First-principles data

trigonal MgCdS₂ (space group P3m1) (-1.5% uniaxial strain along [0001]) was studied in PBEsol, where its cell volume per atom equals 24 A^3/atom.
monoclinic Fe₂SeS₃ (space group Pm) was studied in PBEsol, where its density equals 5.772 g cm⁻³, its average distance from each atom to its closest neighbor equals 2.218 angstrom, its average distance from S to its 4 nearest neighbors equals 2.254 angstrom and its average distance from Se to its 4 nearest neighbors equals 2.306 angstrom.
Within PBEsol, hcp cadmium (+1.5% biaxial strain in the (10-10) plane, other dimensions held) is found to have an avg. Fermi velocity vF of 12.96 10⁵ m/s, an unscreened plasma energy averaged over polarisation directions of 7.943 eV, a directionally averaged resistivity–mean free path product of 11.75 10⁻¹⁶ Ω m² and a mean in-plane stress (negative in compression) of 1.917 GPa.
When BaFCl (P4/nmm) is measured, the bulk modulus is 62 GPa. matlockite-type BaFCl (space group P4/nmm) was studied in PBEsol, where its bulk modulus K equals 48 GPa.
Within PBEsol, hexagonal TaVN₂ (space group P6̄m2) is found to have a cell volume per atom of 10 A^3/atom.
Experimentally, unstrained Mg2GeO4 (Fd-3m) has a volume of 10.01 Å³/atom (diffraction). gamma-magnesium orthogermanate (+2.25% biaxial strain in the (001) plane) was studied in PBEsol, where its cell volume per atom equals 10 A^3/atom.
Within PBEsol, tetragonal Al₂BAs₃ (space group I4̄m2) (-1.5% biaxial strain in the (110) plane) is found to have a total energy per atom referenced to zero strain of 4.161 meV/atom and a mean in-plane stress (negative in compression) of -2.242 GPa.
When CdTe (P63mc) is measured, a = 4.57, c = 7.47 Å and the density is 5.9 g/cm³ (wurtzite, 300 K). Within PBEsol, hexagonal cadmium telluride (space group P6₃mc) is found to have a lattice parameter a of 4.569 angstrom, a unit-cell parameter c of 7.494 angstrom, a density of 5.884 g cm⁻³ and an average distance from each atom to its closest neighbor of 2.801 angstrom.
Within PBEsol, In2SbAs (space group P-4m2) is found to have a bulk modulus K of 48 GPa.
Within PET-MAD-S 1.6 (machine-learned potential), gamma-TiAl (space group P4/mmm) is found to have a cell volume per atom of 16 A^3/atom.
Within PBEsol, PbCdSe2 (space group R-3m) is found to have a G_Hill of 24.70 GPa, an E_VRH of 65.46 GPa, a c11 of 93.92 GPa, a c12 of 45.82 GPa and a c13 of 49.04 GPa.
Within PET-OMAD-S (machine-learned potential), cubic Rb₃KCl₄ (space group Pm3̄m) is found to have a cell volume per atom of 34 A^3/atom.
Within LDA, tetragonal ScInN₂ (space group P4/mmm) is found to have a G_Hill of 126.7 GPa, an E_VRH of 316.0 GPa, a c11 of 403.4 GPa, a c12 of 93.40 GPa and a c13 of 135.7 GPa.
When unstrained HfN (Fm-3m) is measured, the volume is 11.53 Å³/atom (diffraction). Within optB88-vdW, rock-salt hafnium nitride (+3% biaxial strain in the (001) plane) is found to have a cell volume per atom of 12 A^3/atom.
Within PBE, tetragonal Ag₂InAu (space group P4/mmm) is found to have a density of states within about 0.2 eV of the Fermi energy of 0.295 states/eV per atom and an avg. Fermi velocity vF of 11.44 10⁵ m/s.
Within MACE-MPA-0 (machine-learned potential), hexagonal niobium diboride (+1% uniaxial strain along [0001]) is found to have a cell volume per atom of 10 A^3/atom.
cubic rubidium iodide (space group Pm3̄m) (on the lattice of CsI) was studied in r2SCAN, where its hole eff. mass (directional harmonic avg.) equals 1.123 m_0.
Li8I7Cl (space group Fm-3m) was studied in SevenNet-0 (machine-learned potential), where its formation energy from the elements equals -1.4 eV per atom.
Within r2SCAN, Na3As-type sodium antimonide is found to have a hole eff. mass (directional harmonic avg.) of 0.352 m_0.
Experiment gives ZnS (F-43m) a thermal conductivity of 27 W/(m K) (300 K). Within PBEsol, zinc-blende ZnS is found to have a lattice thermal conductivity (κxx + κyy + κzz)/3 at 300 K of 41.06 W/mK and a κl,avg (300 K, no isotope scattering) of 47.54 W/mK.
B2 MgPd (-1% biaxial strain in the (001) plane) was studied in RPBE, where its density of states within about 0.2 eV of the Fermi energy equals 0.419 states/eV per atom, its unscreened plasma energy averaged over polarisation directions equals 7.264 eV, its ab-plane unscreened plasma frequency equals 7.052 eV, its Drude plasma frequency for light polarized along c equals 7.671 eV, its directionally averaged resistivity–mean free path product equals 8.698 10⁻¹⁶ Ω m² and its product of resistivity and electron mean free path in the ab plane equals 8.744 10⁻¹⁶ Ω m².
Within PBEsol, trigonal RhCu (space group P3m1) is found to have a lattice parameter a of 2.632 angstrom, a unit-cell parameter c of 8.425 angstrom, a density of 10.94 g cm⁻³ and an average distance from each atom to its closest neighbor of 2.561 angstrom.
hexagonal KZnSb (space group P6̄m2) was studied in PBE0, where its theoretical minimum direct band gap equals 2.148 eV.
Within rev-vdW-DF2, Ge2STe (space group R3m) is found to have a hole eff. mass (directional harmonic avg.) of 0.220 m_0, a G_Hill of 24.54 GPa, an E_VRH of 61.07 GPa, a c11 of 99.00 GPa and a c12 of 27.97 GPa.
Within r2SCAN, CaCuO2 (space group P4/mmm) is found to have a density of states within about 0.2 eV of the Fermi energy of 0.172 states/eV per atom, an avg. Fermi velocity vF of 6.823 10⁵ m/s, an unscreened plasma energy averaged over polarisation directions of 4.355 eV, an ab-plane unscreened plasma frequency of 5.318 eV, a Drude plasma frequency for light polarized along c of 0.586 eV and a directionally averaged resistivity–mean free path product of 18.50 10⁻¹⁶ Ω m².
Within PBEsol, hexagonal Ru₃Rh (space group P6̄m2) is found to have a density of 12.61 g cm⁻³, an average distance from each atom to its closest neighbor of 2.621 angstrom, a lattice parameter a of 2.691 angstrom, a unit-cell parameter c of 8.524 angstrom and an average distance from the Rh site to its 12 nearest neighbors of 2.681 angstrom.
Within PET-OMAD-S (machine-learned potential), defect chalcopyrite zinc gallium telluride is found to have a c44 of 27.83 GPa, a polycrystalline Poisson's ratio ν (Hill average) of 0.240, a longitudinal wave velocity of the polycrystalline aggregate of 3.241 km s⁻¹, a S-wave velocity of the polycrystalline material of 1.895 km s⁻¹ and an elastic-constant Debye temperature TD of 202.4 K.
Experimentally, YSe (Fm-3m) has a band gap of 0 eV (a metal, no gap). Within rev-vdW-DF2, B1 yttrium monoselenide is found to have a theoretical energy gap of 0.0 eV.
Within PBEsol, CuAl3 (space group Cmmm) is found to have a density of states within about 0.2 eV of the Fermi energy of 0.349 states/eV per atom, an avg. Fermi velocity vF of 10.36 10⁵ m/s, a G_Hill of 43.65 GPa, an E_VRH of 114.3 GPa, a polycrystalline Poisson's ratio ν (Hill average) of 0.310 and a longitudinal wave velocity of the polycrystalline aggregate of 6.239 km s⁻¹.
Measurements on Zr2Ni (I4/mcm) find a formation enthalpy of -112 kJ/mol (powder, calorimetry). Zr2Ni (space group I4/mcm) was studied in LDA, where its formation energy from the elements equals -0.4 eV per atom.
cubic Mo₃Ag (space group Pm3̄n) was studied in r2SCAN, where its polycrystalline Poisson's ratio ν (Hill average) equals 0.389, its longitudinal wave velocity of the polycrystalline aggregate equals 5.491 km s⁻¹, its S-wave velocity of the polycrystalline material equals 2.343 km s⁻¹ and its elastic-constant Debye temperature TD equals 314.2 K.
rock-salt cesium fluoride (-2% biaxial strain in the (001) plane) was studied in r2SCAN, where its hole eff. mass (directional harmonic avg.) equals 1.774 m_0, its total energy per atom referenced to zero strain equals 5.117 meV/atom and its mean in-plane stress (negative in compression) equals -1.381 GPa.